Compound; Symmetry; System; Functional; Result; experimental value
Al₄InN₅; Imm2; -2% equibiaxial strain in (001); BLYP+D3; calculated band gap Eg 2.50 eV; Al0.8In0.2N (alloy, P63mc): band gap = 4.44 eV (film, in the basal plane, 300 K, spectroscopic ellipsometry)
SnSi₂Ge₃; I4̄m2; under uniaxial strain of -1% in the [001] direction; DFT-PBEsol; "E(ε) − E(0) 0.654 meV per atom; tension-positive uniaxial stress -0.877 GPa"; -
GaCu₂Si; P4/mmm; -; DFT-PBEsol; ρ × λ parallel to the c axis 8.672 10⁻¹⁶ Ω m²; -
GaInSc₃N₅; Imm2; -; DFT-PBEsol; lowest zone-centre optic mode frequency (negative when imaginary) 25.23 cm^-1; -